Simulation summary

body-centered cubic tantalum metal, (001) in-plane biaxial strain of -0.75% by PBEsol => intrinsic resistivity at 300 K 12.2 μΩ·cm [observed: unstrained Ta (bcc, Im-3m): resistivity = 12.4 μΩ cm (291 K)]
AgZr2 in No. 139 by EAM (force field) (remark: doubtful: it relaxed to a cell whose proportions differ from the given one's by over 8%) => V/N 21.4 Å3/atom [observed: volume = 21.08 Å³/atom (diffraction)]
boron nitride in No. 187 by rev-vdW-DF2 => second-order elastic constant C33 36.00 GPa, second-order elastic constant C44 6.09 GPa, Poisson's ratio ν_H in the Hill approximation 0.219 [observed: BN (F-43m): Poisson's ratio = 0.12 (single crystal, dense-aggregate value from single-crystal elastic constants)]
wurtzite lithium iodide by LDA => softest optical mode frequency at q = 0 (negative if unstable) 29.14 cm-1, orientationally averaged electronic relative permittivity ε_r,∞ 3.418, mean linear expansion coefficient α at room temperature 17.01 ×10⁻⁶ K⁻¹, CTE perpendicular to c at room temperature 21.70 ×10⁻⁶ K⁻¹, c-axis coefficient of thermal expansion (CTE) at room temperature 7.613 ×10⁻⁶ K⁻¹, mode-averaged Grüneisen parameter at room temperature 0.756 [observed: LiI (Fm-3m): linear thermal expansion coefficient = 58 10⁻⁶/K (273 K); LiI (NaCl structure, Fm-3m): Grüneisen parameter = 2.19 (from thermal data); LiI (NaCl type, Fm-3m): linear thermal expansion coefficient = 58 10⁻⁶/K; LiI (phase not stated): electronic permittivity = 3.8 (square of refractive index)]
CSiVZr in No. 123 by r2SCAN => near-Fermi-level density of states (DOS, window half-width ≈ 0.2 eV) 0.593 states/eV per atom, average v_F 3.309 10⁵ m/s
KTaO3 in Pm-3m, -2% biaxial strain in the (001) plane by HSE06@PBE => calculated min. direct gap 4.590 eV [observed: unstrained KTaO3 (Pm-3m): smallest direct gap = 4.35 eV (single crystal, spectroscopic ellipsometry)]
hcp yttrium by PBE => near-Fermi-level density of states (DOS, window half-width ≈ 0.2 eV) 1.992 states/eV per atom, average v_F 2.561 10⁵ m/s
N2ScY in No. 156, constrained to the YAlN2 lattice by rSCAN => calculated min. direct gap 3.289 eV